Simulation summary

formula  symmetry  case  observed  theory  mean atomic volume [Å³/atom]
Nb3ZrHf2N6  P3m1, trigonal  biaxially strained by +1% in the (0001) plane  -  DFT-LDA  10.9
MoTiN2  P-6m2, hexagonal  -  -  GGA-PBE  9.9
magnesium zirconium trioxide  P4mm, tetragonal  -  -  DFT-LDA  13.3
bismuth(III) fluoride  P63/mmc, hexagonal  -  BiF3 (Fm-3m): volume = 12.09 Å³/atom (295 K, diffraction)  revPBE+D3  13.5
ordered Ge0.2Si0.8C  R3m, rhombohedral  -  -  GFN1-xTB (tight binding)  11.5
InAuAsI  P3m1, trigonal  -  -  PBE+D3(BJ)  29.3
Al3Ni2Co  P4/mmm, tetragonal  -  -  CHGNet 0.3.0 (machine-learned potential)  11.9
ZrTiSr2O6  P4/mmm, tetragonal  -  -  GGA-PBE  13.6
In8P7As  Cm  -  -  GFN1-xTB (tight binding)  27.7
ordered Ta0.5Nb0.5Al3  C2/m, monoclinic  C2/m-ordered, unlike-pair fraction 83%  -  MACE-MPA-0 (machine-learned potential)  15.3
Sn2CdSe2Te  C2, monoclinic  C2-ordered, unlike-pair fraction 50%  -  GGA-PBEsol  26.6
CuPt-ordered Ga0.5Al0.5As  R3m, rhombohedral  -  -  PET-OMAD-S+D3(BJ) (machine-learned potential)  22.1
ordered Ge0.75Si0.25  R3m, rhombohedral  biaxially strained by -2.4% in the (11-20) plane  -  Tersoff (force field)  21.1
zirconium cobalt trihydride  Cmcm, orthorhombic  -  -  GGA-PBE  7.9
MoTaO4  P21/c, monoclinic  -  -  MACE-MPA-0 (machine-learned potential)  11.4
silver monobromide  F-43m, cubic  biaxially strained by +1.5% in the (001) plane  unstrained AgBr (Fm-3m): volume = 24.07 Å³/atom (diffraction)  r²SCAN  30.4